DFT results

When Mg3ZnO4 (space group P-43m) (-1.5% biaxial strain in the (001) plane) is calculated with HSE06@PBE, the calculated E<sub>g</sub> is 4.32 eV.

When orthorhombic KFeHf<sub>2</sub>O<sub>6</sub> (space group Amm2, No. 38) is calculated with SevenNet-0 (machine-learned potential), the cell volume per atom is 14.1 Å³/atom.

We ran PBEsol on LaPb2TaO6 (space group C2/m) and found that its cell volume per atom is 15.3 Å³/atom.

When CuPt-ordered Ga<sub>0.5</sub>Al<sub>0.5</sub>As is calculated with PET-OMAD-S+D3(BJ) (machine-learned potential), the Debye temperature from elastic constants is 334.0 K.

We ran rigid-ion Morse (force field) on cubic perovskite strontium titanium oxide ((111) plane strained biaxially by +1.5%) and found that its ΔE vs. the undeformed cell is 6.184 meV/atom and its mean in-plane stress σ<sub>∥</sub> (positive = tensile) is 5.331 GPa.

Experiment gives unstrained Lu2Si2O7 (C2/m) an optical gap of 7.15 eV (10 K, exciton peak in synchrotron VUV luminescence excitation). When thortveitite-type lutetium disilicate (at the lattice parameters of Sc<sub>2</sub>Si<sub>2</sub>O<sub>7</sub>) is calculated with B3LYP, the calculated minimum direct energy gap is 7.158 eV.

In the lab, Ti (P63/mmc) shows a Poisson's ratio of 0.321 (isotropic), a longitudinal speed of sound of 6070 m/s (298 K), a transverse speed of sound of 3.2 km/s (293 K) and a Debye temperature of 403 K (polycrystal, from elastic constants, from room-temperature ultrasonic velocities). We ran BLYP on Ti (space group Fm-3m) and found that its second-order elastic constant C<sub>44</sub> is 53.62 GPa, its Poisson's ratio from the Hill-averaged bulk and shear moduli is 0.363, its polycrystalline P-wave velocity is 5.821 km/s, its transverse wave speed c<sub>T</sub> in a polycrystalline solid is 2.698 km/s and its Debye temperature from elastic constants is 346.5 K.

When monoclinic CoCrSi<sub>2</sub> (space group P2<sub>1</sub>, No. 4) is calculated with PBE, the magnetic moment is 0.15 μ_B/atom.

We ran PBE on TaTiN2 (space group P4/mmm) (remark: doubtful) and found that its mean density of states in a window of roughly ±0.2 eV centred on E<sub>F</sub> is 0.429 states/eV per atom.

When monoclinic ordered AlAs<sub>0.75</sub>Sb<sub>0.25</sub> (space group Cm, No. 8) (+1% biaxial (010) strain at constant perpendicular cell length) is calculated with HSE06@PBE, the calculated E<sub>g</sub> is 1.48 eV.

We ran LDA (VWN) on rhombohedral Mo<sub>3</sub>Cr<sub>3</sub>Ga<sub>2</sub> (space group R32, No. 155) (at the lattice parameters of Mo<sub>3</sub>Cr<sub>3</sub>Si<sub>2</sub>) and found that its mean density of states in a window of roughly ±0.2 eV centred on E<sub>F</sub> is 0.594 states/eV per atom.

We ran PBEsol on orthorhombic Al<sub>2</sub>Sc<sub>4</sub>InGaN<sub>8</sub> (space group Cmmm, No. 65) and found that its a-axis lattice constant is 6.179 Å, its cell length b is 8.846 Å, its lattice constant c is 6.172 Å, its mass density is 5.221 g/cm^3 and its mean NN distance is 2.107 Å.

When ZrTiVN3 (space group P3m1) (-3% biaxial strain in the (11-20) plane, other dimensions held) is calculated with PBEsol, the mean density of states in a window of roughly ±0.2 eV centred on E<sub>F</sub> is 0.461 states/eV per atom, the ΔE vs. the undeformed cell is 41.91 meV/atom and the mean in-plane stress σ<sub>∥</sub> (positive = tensile) is -24.43 GPa.

We ran r2SCAN on TiRuCN (space group R3m) and found that its heat of formation is -0.56 eV/atom.

When orthorhombic FeNiB<sub>2</sub> (space group Pmc2<sub>1</sub>, No. 26) ((001) plane strained biaxially by +1.5%) is calculated with PBEsol, the calculated E<sub>g</sub> is 0.00 eV.

When orthorhombic ordered Ge<sub>0.625</sub>Si<sub>0.375</sub> (space group Amm2, No. 38) (at a pressure of 5 GPa) is calculated with GFN1-xTB (tight binding), the cell volume per atom is 22.1 Å³/atom.

When cementite-type tricobalt carbide is calculated with r2SCAN, the magnetic moment is 0.94 μ_B/atom.

In the lab, unstrained BaTiO3 (P4mm) shows a smallest direct gap of 3.05 eV (298 K, optical absorption). When BaTiO3 (space group Amm2) (+3% uniaxial strain along [010], other dimensions held) is calculated with AM05, the calculated minimum direct energy gap is 2.853 eV.

When trigonal ordered Cd<sub>0.5</sub>Zn<sub>0.5</sub>Te (space group P3m1, No. 156) is calculated with r2SCAN, the reciprocal of the direction-averaged inverse hole effective mass is 0.284 m_0.

When unstrained PbTiO3 (P4mm) is measured, the electronic permittivity is 6.25. When unstrained PbTiO3 (tetragonal, P4mm) is measured, the refractive index is 2.75 (at 589 nm). We ran PBE on tetragonal lead titanium oxide (uniaxial strain ε = +2.4% along [100]) and found that its lowest Γ-point phonon frequency excluding acoustic modes (imaginary reported as negative) is 93.49 cm^-1, its mean high-frequency relative permittivity is 6.194 and its polarization-averaged long-wavelength refractive index is 2.489.

We ran PBE on trigonal PtNiCu (space group P3m1, No. 156) and found that its mean density of states in a window of roughly ±0.2 eV centred on E<sub>F</sub> is 1.215 states/eV per atom, its mean carrier speed at the Fermi energy is 3.052 10⁵ m/s, its spin polarisation of the electronic states near the Fermi level is -63.46 % and its largest local spin magnetic moment μ<sub>spin</sub> is 0.548 Bohr magnetons.

We ran PET-OMat-S (machine-learned potential) on orthorhombic WMoIrAg (space group Pmm2, No. 25) and found that its lowest Γ-point phonon frequency excluding acoustic modes (imaginary reported as negative) is 85.83 cm^-1.

When B4N3Sb (space group Pmm2) is calculated with LDA, the mean density of states in a window of roughly ±0.2 eV centred on E<sub>F</sub> is 0.279 states/eV per atom.

We ran vdW-DF-cx on ReO3-type aluminum trifluoride (-3% biaxial (001) strain at constant perpendicular cell length) and found that its conduction-band effective mass is 0.58 m_0.

When Sr2HfTiO6 (space group Pmm2) (+3% biaxial strain in the (010) plane, other dimensions held) is calculated with PBEsol, the conduction-band effective mass is 0.89 m_0.

In the lab, unstrained Cs2SrV4O12 (P4/mmm) shows a volume of 18.41 Å³/atom (diffraction). We ran r2SCAN on Cs2SrV4O12 (space group P4/mmm) (-1.5% uniaxial strain along [001]) and found that its cell volume per atom is 18.5 Å³/atom.

As measured, GaSe (P63/mmc) has an electron mass of 1.6 m_e (hexagonal, along c). We ran PBE+D3(BJ) on 2H beta-gallium(II) selenide and found that its conduction-band effective mass is 0.11 m_0.

In the lab, unstrained SrRuO3 (Pnma) shows an ordered moment of 1.4 μB (for Ru, neutron powder diffraction). When tetragonal monostrontium ruthenate (space group I4/mcm, No. 140) (-3% biaxial (001) strain at constant perpendicular cell length) is calculated with PBEsol, the mean density of states in a window of roughly ±0.2 eV centred on E<sub>F</sub> is 0.576 states/eV per atom, the spin polarisation of the electronic states near the Fermi level is -12.72 % and the largest local spin magnetic moment μ<sub>spin</sub> is 0.710 Bohr magnetons.

When orthorhombic HfZrNb<sub>2</sub>O<sub>8</sub> (space group C222, No. 21) is calculated with SevenNet-l3i5 (machine-learned potential), the bulk modulus B<sub>0</sub> is 169 GPa.

When Co2Al5 (P63/mmc) is measured, the formation enthalpy is -294 kJ/mol (ε). When hexagonal Co<sub>2</sub>Al<sub>5</sub> (space group P6<sub>3</sub>/mmc, No. 194) is calculated with SevenNet-l3i5 (machine-learned potential), the heat of formation is -0.49 eV/atom.

When Mg2SnSiN4 (space group I-4) is calculated with LDA, the bulk modulus B<sub>0</sub> is 161 GPa.

We ran optB86b-vdW+U on rhombohedral Li<sub>4</sub>TaBiV<sub>2</sub>O<sub>12</sub> (space group R3, No. 146) ((0001) plane strained biaxially by +2.4%) (remark: doubtful: it includes the strain energy of another functional's geometry) and found that its ΔE vs. the undeformed cell is 5.741 meV/atom.